First-principles data

Experiment gives Ag3Sn (Pmmn) a formation enthalpy of -18.76 kJ/mol (298.15 K, solid-state EMF at 327-427 K). We ran r2SCAN-L on Ag3Sn (P63/mmc) and found that its formation enthalpy is 0.03 eV/atom.

We ran DFT-LDA on Sn4CSi3 (Amm2) ((001) plane strained biaxially by -1%) and found that its DOS near EF (about ±0.2 eV) is 0.092 states/eV per atom.

We ran r2SCAN meta-GGA on FeVAs2O8F2 (P-1) and found that its maximum local spin moment is 4.179 μ_B.

We ran r2SCAN meta-GGA on C6H16O14 (P-1) (8 GPa) and found that its electron band mass is 0.69 m0.

We ran DFT (PBEsol) on KLaTi2O6 (Amm2) and found that its average volume per atom is 11.8 Å^3/atom.

We ran r2SCAN meta-GGA on DyCoAl2 intermetallic (Cmcm) and found that its magnetization M is 1.29 μB per atom.

When BaAg2GeSi (I4mm) is calculated with r2SCAN meta-GGA, the average volume per atom is 22.3 Å^3/atom.

When HfZrZnCuSn4 (Pmm2) is calculated with DFT (PBEsol), the average volume per atom is 19.7 Å^3/atom.

When manganese hydride (MnH2) (I4/mmm) (5 GPa) is calculated with MS-B86bl (remark: not the ground state), the magnetization M is 0.00 μB per atom.

When HfPt2S2Se4 (Cm) is calculated with rev-vdW-DF2, the electron band mass is 0.35 m0.

When barium zirconium titanium oxide (Ba3ZrTi2O9) (Amm2) ((001) plane strained biaxially by +1%) is calculated with AK13, the calculated E_gap is 2.49 eV.

We ran SevenNet-l3i5 (machine-learned potential) on LuBiO4 (P2/c) (remark: doubtful) and found that its G_Hill is 23.03 GPa, its polycrystalline Young's modulus (Hill) is 65.23 GPa, its ν_VRH is 0.416, its vL (polycrystal) is 4.088 km s⁻¹, its polycrystalline shear wave velocity is 1.548 km s⁻¹ and its θD^el is 222.9 K.

We ran LDA (VWN) on ZrPt3 intermetallic (I4/mmm) (in the unit cell of ZrAl3) and found that its DOS near EF (about ±0.2 eV) is 0.506 states/eV per atom and its mean magnitude of the group velocity on the Fermi surface is 4.423 10⁵ m/s.

We ran r2SCAN meta-GGA on ordered LaPd2Ga0.5Al1.5 (P-4m2) and found that its DOS near EF (about ±0.2 eV) is 0.636 states/eV per atom.

We ran DFT (PBEsol) on thallium silver bismuth chloride (TlAg2BiCl6) (R-3) and found that its average volume per atom is 29.9 Å^3/atom.

When triclinic tetrathiafulvalene (C6H4S4) (3 GPa) is calculated with rVV10, the directional harmonic mean hole mass ⟨1/mh*⟩⁻¹ is 1.791 m0.